Calculated properties

## MoW6(100) surface (Fmmm), 7.9 Å slab
DFT (LDA) results
density of states within about 0.2 eV of the Fermi level: 0.864 states/eV per atom

## monteponite (cadmium monoxide)
DFT-PBEsol results
volume: 13.0 Å³/atom
measured: volume = 12.95 Å³/atom (diffraction)

## ordered In0.125Ga0.75Al0.125N (P3m1), neutral V_Ga center (site 1 of 6), 48-atom cell, chemical potentials of the pure elements
DFT-PBEsol results
formation energy: 7.62 eV

## B4NP3 (Imm2)
r2SCAN-L results
hole mass (harmonic mean over directions): 0.375 m_e

## CaCu2Ga3 (P6/mmm), neutral Ca vacancy, 36-atom cell, from the pure elements
hybrid DFT (HSE06) results
remark: doubtful: it includes the strain energy of another functional's geometry
formation energy: 2.98 eV

## Au2CoPdSn4(010) surface (C2/m), 10.3 Å slab
DFT (r2SCAN) results
work function: 4.57 eV

## La2STe2(100) surface (Cmc2_1), 9.0 Å slab
rev-vdW-DF2 results
ionization energy: 4.58 eV

## La6Sn3O2 (I4/mmm)
WC results
density of states within about 0.4 eV of the Fermi level: 0.583 states/eV per atom

## GaHfSb2Zr5 (Amm2)
r2SCAN+D3(BJ)-ATM results
volume: 21.6 Å³/atom

## double perovskite IrLa2MgO6
DFT (r2SCAN) results
lattice constant a: 5.547 Å
lattice constant b: 5.604 Å
lattice constant c: 9.704 Å
density: 7.886 g/cm³
mean distance to the nearest neighbour: 2.094 Å
β of the conventional cell: 124.5 °
measured: a = 5.587, b = 5.631 Å (powder, 4 K, neutron Rietveld, on the paper's own axes)

## AlB2N3 (Pm), C_N center (site 4 of 6), 1 in every 36 substituted
DFT (LDA) results
net spin moment of the cell: 1 μB
largest spin moment on one atom: 0.493 μB

## fergusonite lutetium orthoniobate (C2/c)
hybrid DFT (HSE06) results
calculated band gap: 5.14 eV

## Zr3TaSe8, neutral Zr vacancy (site 2 of 2) in a sheet, 36-atom cell
r2SCAN+D3(BJ) results
density of states within about 0.4 eV of the Fermi level: 0.297 states/eV per atom

## CoH6KRb2(110) surface (Fm-3m), 8.8 Å slab
r2SCAN+rVV10 results
electron affinity: 1.55 eV

## AsGa4N2P(010) surface (Cm), 7.1 Å slab
r2SCAN+D4 results
electron affinity: 4.21 eV

## Rb2CrCl4 (I4/mmm), (100) surface, 12.4 Å film
hybrid DFT (HSE06) results
remark: doubtful: it includes the strain energy of another functional's geometry
surface energy: 0.15 J/m2

## Cs2PbS4Zn2 (C2/m)
hybrid DFT (HSE06) results
calculated widest gap near the Fermi level: 2.339 eV
calculated gap between filled and empty levels: 2.339 eV

## AgCu2Fr3Sb2 (C2/m)
PET-MAD-S 1.6 (machine-learned potential) results
remark: doubtful: the cell and its end members may not have kept one structure
energy of mixing from Fr3Ag3Sb2 and Fr3Cu3Sb2 in the R-3m structure: -0.335 meV/atom

## CuPt5 (Pm)
DFT (r2SCAN) results
calculated band gap: 0.00 eV

## Rb2Se5V(001) surface (C2), 4.9 Å slab
hybrid DFT (HSE06) results
remark: not the ground state
electron affinity: 2.42 eV

## Cl6GeTlV (P312), Cd_Tl center, x_Cd = 16.7%
DFT-PBEsol results
lattice constant a: 6.561 Å
lattice constant c: 6.385 Å
mean distance from the doped site to its 6 nearest neighbours: 2.741 Å
change in volume per atom: -4.563 %

## ordered chalcopyrite zinc tin diphosphide, Ag_Sn center, 1 in every 8 substituted
DFT (r2SCAN) results
remark: doubtful
substitution energy: 2.48 eV

## CaPd4In2 (P42/mnm)
r2SCAN+rVV10 results
density of states within about 0.4 eV of the Fermi level: 0.439 states/eV per atom

## Cu2LiP2Yb(10-10) surface (P-3m1), 6.8 Å slab
DFT (r2SCAN) results
mean distance to the nearest neighbour: 2.347 Å
distance between the film's outermost nuclei: 5.531 Å
shortest distance between two atoms: 2.192 Å

## Hf3Sn2S7Se3 (P3m1), As substituting for Se (site 3 of 3), 1 in 9
r2SCAN+D3(BJ) results
substitution energy: 1.73 eV

## purple plague (gold dialuminide) (Fm-3m), Mg_Au center, 1 in every 8 substituted
DFT (r2SCAN) results
substitution energy: 3.09 eV

## ScHfTe4 (P2/m), sheet, 3 layers
r2SCAN+D3(BJ) results
work function: 5.68 eV

## In5P3Sb2 (C2)
DFT-PBEsol results
elastic Debye temperature: 243.2 K

## CF2Y2, film, in (11-20) orientation,, ~7 Å thick, indexed on the ordered crystal's axes
optB88-vdW results
electron affinity: 2.18 eV

## Hf2Ti3N4 (P-3m1), Mn substituting for Ti (3-fold site), 1 in 12
hybrid DFT (HSE06) results
substitution energy: 1.76 eV

## S2SeZn3 (Cmc2_1)
r2SCAN+SOC results
volume: 20.6 Å³/atom

## La4PtZn3 (P4/mmm)
DFT (r2SCAN) results
lattice constant a: 3.744 Å
lattice constant c: 14.83 Å